Computed values

CsNbF6 in R-3
functional: rSCAN
computed smallest direct gap: 6.169 eV

GeSiN2O in Cm, (010) surface, 6.0 Å film
functional: HSE
computed smallest direct gap: 3.183 eV

LiH (lithium hydride) in #225, (110) slab, film 12.6 angstroms in thickness
functional: HSE03
computed smallest direct gap: 3.717 eV

ordered Ga0.5Al1.5S3 in #8
functional: HSE06@PBE
computed smallest direct gap: 2.844 eV

K2S3 (potassium trisulfide) in #36, (100) slab, film 10.7 angstroms in thickness
functional: PBE0@PBE
computed smallest direct gap: 3.247 eV

KSrCO3F in P-6m2, (11-20) surface, 7.8 Å film
functional: r²SCAN
computed smallest direct gap: 4.209 eV
experiment: bulk KSrCO3F (P-6m2): optical gap = 6.36 eV (single crystal, UV transmission cut-off wavelength)

In3P2As(100) in #44, film 4.2 angstroms in thickness
functional: GGA-PBEsol
computed smallest direct gap: 1.691 eV

KAgSb2S4 in C2, (100) surface, 17.1 Å film
functional: r2SCANh
computed smallest direct gap: 2.027 eV